| compound | symmetry | case | theory | remark | result | measured |
|---|---|---|---|---|---|---|
| γ-nickel orthosilicate | - | at a pressure of 5 GPa | PBEsol | - | mean atomic volume 9.0 Å³ per atom | Ni2SiO4 (Fd-3m) at ambient pressure: volume 9.30 Å³/atom (293 K, diffraction) |
| hexagonal ZnAuHf₄C₂ | No. 187 | - | TM | - | mean atomic volume 16.0 Å³ per atom | - |
| LaPt2Si2 | I4/mmm | - | PBEsol | - | density of states within about 0.2 eV of the Fermi energy 0.620 states/eV per atom | - |
| orthorhombic Zn₆ZrY₅ | No. 71 | - | PET-MAD-S 1.6 (machine-learned potential) | - | mean atomic volume 21.9 Å³ per atom | - |
| monoclinic InLuCl₂Br₄ | No. 5 | - | optB88-vdW | - | mean atomic volume 30.7 Å³ per atom | - |
| tetragonal ZnPd₄Co | No. 123 | - | PBEsol | - | density of states within about 0.2 eV of the Fermi energy 0.773 states/eV per atom; spin polarisation in the vicinity of the Fermi level -53.76 %; maximum local spin moment 2.033 μ_B; orbital contribution to the magnetic moment of the most magnetic element 0.104 μ_B | - |
| tetragonal Bi₂PdRuHf₂ | No. 122 | - | GW (G₀W₀@r2SCAN) | - | calculated band-gap energy 0.47 eV | - |
| CdZn2O3 | P3m1 | - | BEEF-vdW | - | formation energy from the elements -1.30 eV atom⁻¹ | - |
| monoclinic Ta₂Ge₃ | No. 12 | - | PBEsol | - | mean atomic volume 16.3 Å³ per atom | - |
| rhombohedral Pb₄CdS₄Se | No. 160 | - | r2SCAN | - | mean atomic volume 25.9 Å³ per atom | - |
| trigonal Sn₆Ag₄AuCo | No. 164 | - | LDA | doubtful: it includes the strain energy of another functional's geometry | formation energy from the elements -0.05 eV atom⁻¹ | - |
| hexagonal Ni₇Mo | No. 187 | +0.5% (0001) biaxial strain | r2SCAN | - | strain perpendicular to the (0001) plane -0.364 % | - |
| orthorhombic Hg₃BeSeTe₃ | No. 38 | at a pressure of 3 GPa | B3PW91 | - | strong-absorption edge at α = 10 × 10⁴ cm⁻¹ 2.452 eV; reflectance (589 nm) 28.28 %; refractive index at 589 nm 3.230; optical extinction coefficient at a wavelength of 589 nm 0.348; refractive index at 193 nm 2.078; optical extinction coefficient at a wavelength of 193 nm 1.992 | - |
| FeAlGe | I4mm | - | SevenNet-0 (machine-learned potential) | - | G_VRH 46.34 GPa; E_Hill 126.5 GPa; elastic tensor component C11 182.3 GPa; elastic tensor component C12 133.9 GPa; elastic tensor component C13 137.6 GPa; elastic tensor component C33 228.2 GPa | - |
| orthorhombic RuIr₃O₈ | No. 71 | - | r2SCAN | - | lattice parameter a 6.297 Å; lattice constant b 6.342 Å; cell length c 6.344 Å; mass per unit volume 10.56 g cm⁻³; mean NN distance 1.953 Å; smallest first-neighbour distance of ruthenium 1.947 Å | - |
| monoclinic MgCu₂SiSSe₃ | No. 8 | - | r2SCAN | - | mean atomic volume 21.0 Å³ per atom | - |
| triclinic C₇H₈O₂Se | No. 2 | - | r2SCAN+D3(BJ) | - | calculated band-gap energy 2.60 eV | - |
| trigonal Al₃In₃Sb₄As₂ | No. 156 | - | MVS | - | CBM effective mass 0.14 m0 | - |
| cubic Ga₂Rh | No. 225 | - | r2SCAN | - | mean atomic volume 16.7 Å³ per atom | - |
| Ba2RuCoO6 | Fm-3m | - | r2SCAN | doubtful | mean atomic volume 12.8 Å³ per atom | - |
| monoclinic VHfSe₃Te | No. 6 | - | HSE06 | - | magnetization M 0.24 μB/atom | - |
| Cu3P | Pm-3m | - | HSE06 | - | mean atomic volume 21.4 Å³ per atom | Cu3P (P63cm): volume 12.48 Å³/atom (diffraction) |
| rhombohedral AuCa₂O₂Cl | No. 166 | -1% (0001) biaxial strain | MS0 | - | mean atomic volume 19.0 Å³ per atom | - |
| cubic VCo | No. 221 | - | PBEsol+DMFT | - | largest persistent d-electron local moment in the paramagnet 0.819 μ_B; largest instantaneous d-shell moment m_inst 1.987 μ_B; quasiparticle mass enhancement 2.224 | - |
| cubic La₂SbSe | No. 227 | - | r2SCAN | - | mean atomic volume 31.8 Å³ per atom | - |
| tetragonal Ir₂Nb₃ | No. 123 | - | PET-OMAD-S (machine-learned potential) | - | minimum optical phonon frequency ω_min at the Γ point (imaginary modes negative) 34.43 cm⁻¹ | - |
| monoclinic Nb₂Hf₂Si₃ | No. 12 | - | r2SCAN | - | mean atomic volume 17.6 Å³ per atom | - |
| monoclinic Pd₂Cr | No. 11 | (001) biaxial strain, ε_∥ = +2.4%, ε_⊥ = 0 | PBEsol+DMFT | - | largest persistent d-electron local moment in the paramagnet 4.204 μ_B; largest instantaneous d-shell moment m_inst 4.314 μ_B | - |
| Tl2AsBi | I-42d | +1.2% biaxial strain in the (110) plane | r2SCAN | - | lattice parameter a 6.615 Å; cell length c 13.21 Å; mass per unit volume 7.959 g cm⁻³; mean NN distance 2.805 Å; smallest first-neighbour distance of bismuth 2.977 Å; d_max from Bi to its first coordination shell 2.996 Å | - |
| ZrPt5Co2 | I4/mmm | spins alternating (001) planes | HSE12s | doubtful: it includes the strain energy of another functional's geometry | energy difference ΔE relative to the calculation started from ferromagnetic (FM) order -23.74 meV per Co atom | - |
| monoclinic CuSnBaSe₃ | No. 11 | -2% (010) biaxial strain | r2SCAN | - | d_max from Se to its first coordination shell 2.896 Å; strain perpendicular to the (010) plane 1.373 % | - |
| Y4Sc3 | I4/mmm | - | BEEF-vdW | - | density of states within about 0.2 eV of the Fermi energy 1.810 states/eV per atom | - |